DFT results

InCoSc₂ in P4/mmm, -1% isotropic strain within the (100) plane by HSE06 → calculated band gap 0.0 eV
Ga₂La₃ in I4/mmm, -1.5% isotropic strain within the (001) plane by r2SCAN+SOC → calculated band gap 0.0 eV
RuMoWV in F4̄3m by LDA → calculated band gap 0.0 eV
W3MoRu2 in P4/mmm by BLYP+SOC → calculated band gap 0.0 eV
Ba2ReH7 in Cm, +1.6% biaxial strain in the (001) plane by vdW-DF3-opt2 → calculated band gap 1.4 eV
NbLiO₂ in P6₃/mmc, +2.4% isotropic strain within the (112̄0) plane by MN15-L → calculated band gap 1.7 eV
CdMgO₂ in R3m, at a pressure of 2 GPa by LDA → calculated band gap 0.8 eV
InScY₂N₄ in Cmmm, -2% strain applied along the [010] axis by optB88-vdW → calculated band gap 0.8 eV
BaCaS2 in P63/mmc by LDA → calculated band gap 1.8 eV
Ba₄AsBr₄Cl in Immm by optB86b-vdW → calculated band gap 1.5 eV
Pd₂CaBaO₆ in Amm2 by mBEEF → calculated band gap 0.9 eV
Y₃C₂ in R3̄m by LDA → calculated band gap 0.0 eV
NiAs-type ScTe, -1% isotropic strain within the (112̄0) plane by OFR2 → calculated band gap 0.0 eV
InGa2Al2As5 in I-4m2 by M08-SO → calculated band gap 3.0 eV
BiTeF in P3m1, +1.6% strain applied along the [112̄0] axis by rVV10 → calculated band gap 0.9 eV
CuRu₇ in Cmm2 by PBEsol → calculated band gap 0.0 eV
mazorite (Ba₃P₂O₈) by LDA → calculated band gap 5.2 eV
B1 HfC, +3% biaxial (111) strain at constant perpendicular cell length by HISS+SOC → calculated band gap 0.0 eV
InGeGaTe₃ in I4mm, +2% biaxial (100) strain at constant perpendicular cell length by HSE06 → calculated band gap 0.0 eV
wurtzite CdS in P6₃mc by HISS → calculated band gap 2.7 eV; vs measured: band gap = 2.42 eV
AlSiO₃ in P3̄1m by MS-B86bl → calculated band gap 5.7 eV
AgBaNaGeSe₄ in I4̄ by HISS → calculated band gap 2.4 eV
zinc-blende InP in F4̄3m by HSE06 → calculated band gap 1.4 eV; vs measured: band gap = 1.34 eV (zincblende, 300 K, direct)
LuBa₂AsO₆ in Fm3̄m by PBEsol → calculated band gap 3.2 eV